Simulation summary

crystal	space group	case	theory	remark	result	lab value
dysprosium oxytelluride	No. 139	-	HSE06	4f levels left out	calculated electronic band gap 1.67 eV	-
strontium zinc oxide SrZn2O3	No. 36	-	r2SCAN0	without LO-TO splitting	highest-frequency Γ mode without LO–TO splitting 597 1/cm	-
GaHKP	No. 156	-	r2SCAN+rVV10	-	V/N 19.6 Å³/atom	-
Y2FeCo2 intermetallic	No. 64	-	r2SCAN	-	volumetric mass density 6.45 g/cm^3; E_compound − E_competing phases 78 meV/atom; cohesive energy 4.53 eV/atom; density of states at the Fermi level 0.68 per eV per atom	-
copper mercury aluminum telluride CuHg2AlTe4	No. 82	temperature: 900, bands: hse06, carriers: holes, doping: 19	strained cells' levels (r2SCAN, without spin-orbit coupling)	-	hole deformation potential 2.1 eV	-
potassium trithiostannate	No. 2	-	Boltzmann equation in the hybrid HSE06	-	avg. phonon linewidth/frequency (300 K, BTE, HSE06) 8.95 %	-
La7PBr12	R-3	-	G0W0 from HSE06 with spin-orbit coupling	-	E_inv (G0W0, negative for inverted bands) 0.25 eV; G₀W₀ margin of the topological class 0.25 eV	-
PbSnO3	R-3	temperature: 900, carriers: electrons, doping: 19	AMSET, without screening, in r2SCAN with spin-orbit coupling	-	electron mobility at 900 K (AMSET) 2 cm2/V·s; thermoelectric power from AMSET for 10¹⁹ electrons/cm³ at 900 K -568 μV K⁻¹; peak n-type thermoelectric power factor S²σ at 900 K from AMSET 6.5 μW/(cm K²)	-
B6CaO18SnSr6	No. 148	-	HSE06	-	formation enthalpy -2.82 eV/atom	-
indium tin telluride InSnTe2	No. 166	-	r2SCAN with the coupling to phonons	-	γ (r2SCAN) 7.86 mJ/(mol K²)	-
tetragonal thallium indium ditelluride	No. 140	-	a photodiode's simulation (drift-diffusion, with HSE06's gap and AMSET on r2SCAN's bands)	-	photodiode 3 dB bandwidth 8.64 GHz; bandwidth × quantum efficiency 8.64 GHz; saturation current density J_sat 1175.0 A/cm²; quantum efficiency at a wavelength of 530 nm 100 %	-
nickel metavanadate	No. 15	-	r2SCAN+U	-	phonon mean free path at 50% cumulative lattice thermal conductivity at 300 K (BTE, r2SCAN+U) 5.5 nm; four-phonon scattering fraction for heat-carrying modes at 300 K from the Boltzmann transport equation with r2SCAN+U 27.0 %	-
AlLiMgMo3O12	No. 148	-	HSE06	-	formation enthalpy -2.29 eV/atom	-
Rb2S7Sb4	No. 14	-	r2SCAN+rVV10	-	volumetric mass density 4.00 g/cm^3; E_compound − E_competing phases 6 meV/atom; cohesive energy 3.31 eV/atom	-
gallium tin telluride Ga6SnTe10	No. 5	-	r2SCAN+rVV10	-	bulk modulus K 23 GPa	Ga6SnTe10 (P3121): bulk modulus 21.6 GPa (polycrystal, 97% dense, 298 K, ultrasonic)
ilmenite-type manganese titanate	-	temperature: 300, mass of: Mn, mass: 35.0	Boltzmann equation in r2SCAN+U, with Mn's mass set to 35	-	average frequency-normalised phonon broadening at 300 K from Boltzmann transport in r2SCAN+U with a modified mass for one element 2.27 %; fraction of κL due to wave-like tunneling at 300 K from the r2SCAN+U Boltzmann transport equation with one element's atomic mass altered 5.85 %; relative contribution of four-phonon processes to the scattering of heat-carrying modes at 300 K, from the r²SCAN+U Boltzmann transport equation with the atomic mass of one element modified 6.4 %; mean free path Λ50 at which the normalised cumulative κ_lat reaches 0.5 (r²SCAN+U BTE, one element's mass modified, T = 300 K) 40.1 nm	-
barium calcium magnesium arsenide BaCaMgAs2	No. 36	-	r2SCAN+rVV10	-	V/N 27.9 Å³/atom	-
yttrium zirconium boride YZrB4	No. 191	(10-13) facet	r2SCAN	-	γ_surf 2.61 J m⁻²	-
ilmenite lithium niobate	-	-	rev-vdW-DF2	-	formation enthalpy -2.70 eV/atom	LiNbO3 (hexagonal, R3c): formation enthalpy -1365.2 kJ/mol (298 K)
pyrite-type MgSe2	Pa-3	-	r2SCAN's bands fitted to HSE06's (with spin-orbit coupling)	-	HSE06+SOC band gap of the bands used 2.62 eV	-
ordered Cd0.75Zn0.25S	No. 215	-	r2SCAN	-	volumetric mass density 4.64 g/cm^3; E_compound − E_competing phases 13 meV/atom; cohesive energy 2.89 eV/atom	-
ordered ZnSn0.5Ge0.5N2	No. 31	-	r2SCANh	-	V/N 12.2 Å³/atom	-
ordered Cd0.5Zn0.5Se	No. 115	-	r2SCAN+rVV10	-	max. principal κL (300 K, BTE, r2SCAN) 6.92 W m⁻¹ K⁻¹	-
barium bismuth telluride Ba2Bi2Te5	No. 164	-	Boltzmann equation in r2SCAN+rVV10	-	r2SCAN BTE coherent share of κ_lat at 300 K 12.98 %; ratio of largest to smallest principal lattice thermal conductivity at 300 K from the phonon Boltzmann equation at the r²SCAN level 2.04; lattice thermal conductivity along the least conductive direction at 300 K (dispersion-corrected r2SCAN) 0.79 W m⁻¹ K⁻¹; mean relative phonon linewidth at 300 K (dispersion-corrected r2SCAN) 2.4 %; orientation-averaged phonon thermal conductivity at 300 K from r²SCAN Boltzmann transport calculations 1.35 W m⁻¹ K⁻¹	-